Computed values

According to rSCAN, body-centered cubic elemental silver has a mean atomic volume of 17.4 A^3/atom. When Ag (Fm-3m) is measured, the volume is 16.87 Å³/atom (diffraction).
According to PBEsol, Fe2CoPt2Ni3 [No. 47] (-1.5% strain applied along the [100] axis) has a lattice constant a of 3.548 Å, a unit cell dimension b of 3.683 Å, a unit-cell parameter c of 7.275 Å, a mass per unit volume of 12.87 g/cm^3, a nearest-neighbor distance averaged over all atoms of 2.538 Å and a min. Pt–1NN distance of 2.539 Å.
According to rigid-ion Morse (force field), TiO2(B) [C2/m] (remark: doubtful: it relaxed to a cell whose proportions differ from the given one's by over 8%) has a mean atomic volume of 12.3 A^3/atom. In experiments on TiO2 (P42/mnm), the volume is 10.41 Å³/atom (diffraction).
At the r²SCAN level, MgHgZn2Te4 [Amm2] (+2% biaxial strain in the (010) plane) shows a calculated energy gap of 0.75 eV.
At the PBEsol level, HgZn3Se2Te2 [R3m] shows a mean atomic volume of 26.7 A^3/atom.
At the PBEsol level, La4Al2O [No. 139] shows an electronic DOS in a window of about ±0.2 eV centered on the Fermi energy of 0.960 states/eV per atom, a Hill shear modulus of 13.33 GPa, an E_VRH of 37.07 GPa, a stiffness matrix element C11 of 113.0 GPa, a stiffness matrix element C12 of 33.87 GPa and a stiffness matrix element C13 of 38.46 GPa.
At the r2SCAN+rVV10 level, NbMn2Te6 [No. 12] (-0.8% isotropic strain within the (010) plane) shows an electronic DOS in a window of about ±0.2 eV centered on the Fermi energy of 0.577 states/eV per atom, a near-EF spin polarization of 5.20 % and a maximum local spin moment of 3.317 μB.
According to N12, KTlI2 [No. 166] has a stiffness matrix element C33 of 16.94 GPa, a stiffness matrix element C44 of 9.43 GPa, a Poisson's ratio νH in the Hill approximation of 0.294, a vL (polycrystal) of 2.078 km/s, a vt (polycrystal) of 1.122 km/s and a Debye temperature ΘD from the average sound velocity of 105.1 K.